Computed values

[r²SCAN] PdCo3Fe4 (Cmmm, No. 65): volume = 12.1 Å³ per atom
[Buckingham (force field)] anatase TiO2: volume = 11.3 Å³ per atom [experiment: volume 11.36 Å³/atom (diffraction)]
[MACE-MPA-0+D3(BJ) (machine-learned potential)] Sb2Se3 (Pnma, No. 62), -1.5% axial strain in the [010] direction: volume = 27.3 Å³ per atom [experiment: unstrained Sb2Se3 (Pnma): volume 26.92 Å³/atom (diffraction)]
[PBE+D3(BJ)] rock-salt GaAs (Fm-3m): volume = 18.9 Å³ per atom [experiment: GaAs (F-43m): volume 22.59 Å³/atom (diffraction)]
[RPBE] GeSiCSn (Pmm2, No. 25): volume = 19.6 Å³ per atom
[r²SCAN] half-Heusler BiNiLu: volume = 21.4 Å³ per atom
[SevenNet-0 (machine-learned potential)] Ni6FeMn (P4/mmm, No. 123), +3% axial strain in the [001] direction: volume = 11.2 Å³ per atom
[PET-OMAD-S (machine-learned potential)] beta-Ag2Te (P21/c, No. 14): volume = 21.9 Å³ per atom [experiment: volume 22.61 Å³/atom (diffraction)]
[PBEsol] Re3WB8 (Imm2, No. 44), -1.2% (001) biaxial strain: volume = 8.9 Å³ per atom
[SevenNet-0 (machine-learned potential)] SnTlCsF6 (P3m1, No. 156): volume = 20.9 Å³ per atom
[rigid-ion Morse (force field)] cassiterite (SnO2), -1% (110) biaxial strain: volume = 11.8 Å³ per atom [experiment: unstrained SnO2 (P42/mnm): volume 11.92 Å³/atom (diffraction)]
[LDA] GaP (R-3m, No. 166): volume = 19.6 Å³ per atom [experiment: GaP (F-43m): volume 20.24 Å³/atom (diffraction)]
[PET-OMat-S (machine-learned potential)] MoReLi12N8 (P-4m2, No. 115): volume = 9.9 Å³ per atom
[EAM (force field)] PdCo (R-3m, No. 166), +0.75% (10-10) biaxial strain: volume = 13.3 Å³ per atom
[revPBE] WZrN2 (R-3m, No. 166): volume = 11.3 Å³ per atom
[CHGNet 0.3.0 (machine-learned potential)] SnCuAg2 (Pmn21, No. 31), under 4 GPa pressure: volume = 17.1 Å³ per atom